At the PBE level, YGaAl2O6 (R32, no. 155) (remark: doubtful: the cell and its end members may not have kept one structure) shows an energy of mixing from YAlO3 and GaAlO3 in the R-3c structure of 65.40 meV/atom.
At the PBEsol level, In4AlGa3P4As4 (P1) shows a mean distance from Al to its 4 nearest neighbours of 2.431 Å.
According to MACE-MPA-0 (machine-learned potential), ordered PbBiFeZr0.5Ti0.5O6 (C2, no. 5) (remark: not the ground state; doubtful: the cell and its end members may not have kept one structure) has an energy of mixing from PbBiFeTiO6 and PbBiFeZrO6 in the Imm2 structure of -0.500 meV/atom.
At the PBEsol level, YScAl2O6 (R3, no. 146) (remark: doubtful: it includes the strain energy of another functional's geometry) shows a formation energy of -3.23 eV per atom.
At the r²SCAN level, ordered Sn0.5Ge0.25Si0.25O2 (Pmmm, no. 47) (remark: doubtful: it includes the strain energy of another functional's geometry) shows an energy of mixing from Ge3SiO8 and Sn3SiO8 in the Pmmm structure of -3.760 meV/atom.
According to PBE, the (10-10) surface of wurtzite AlN (P63mc) (13.5 Å film) has an electron affinity of 2.95 eV. Experiment gives AlN (P63mc) an electron affinity of 1.9 eV.
At the HSE06@PBE level, the (10-10) facet of wurtzite silicon carbide (10.7 Å slab, dangling bonds saturated with H) shows an electron affinity of 1.83 eV.
At the PBE level, the (110) surface of L10 FePd (P4/mmm) (7.7 Å film) shows a work function of 4.54 eV.
At the PBEsol level, the (110) facet of gallium phosphide (9.6 Å thick) shows a mean distance to the nearest neighbour of 2.335 Å, a distance between the film's outermost nuclei of 8.098 Å and a shortest distance between two atoms of 2.316 Å.
According to LAK, Cs2Rb2WSeO6 (P3, no. 143) (remark: doubtful: it includes the strain energy of another functional's geometry) has an energy of mixing from Cs4WSeO6 and Rb4WSeO6 in the P3 structure of 5.360 meV/atom.
At the vdW-DF-C09 level, the (11-20) surface of HfZrN2 (P-6m2) (6.3 Å film) shows a density of states within about 0.2 eV of the Fermi level of 0.564 states/eV per atom.
At the vdW-DF level, zinc oxide (F-43m, no. 216) shows a bulk modulus of 140 GPa. Measurements on ZnO (P63mc) find a bulk modulus of 143 GPa.
According to HSE06@PBE, YBiO4 (I4_1/amd, no. 141) has a theoretical gap between filled and empty levels of 2.532 eV.
According to SevenNet-l3i5 (machine-learned potential), InAlO3 (R3c, no. 161) has a shear modulus (Hill average) of 91.94 GPa, a Young's modulus (Hill average) of 233.1 GPa, an elastic constant C11 of 346.6 GPa, an elastic constant C12 of 144.8 GPa, an elastic constant C13 of 82.47 GPa and an elastic constant C33 of 238.8 GPa.
According to PBE, zinc tungstate (C2/c, no. 15) (remark: doubtful: it includes the strain energy of another functional's geometry) has a formation energy of -1.93 eV per atom. Measurements on ZnWO4 (P2/c) find a formation enthalpy of -293 kcal/mol, or -2.12 eV/atom (298 K).
According to PBEsol, ordered Ge0.5Si2.5N4 (Pm, no. 6) has a lattice constant a of 7.676 Å, a lattice constant b of 2.938 Å and a lattice constant c of 7.703 Å.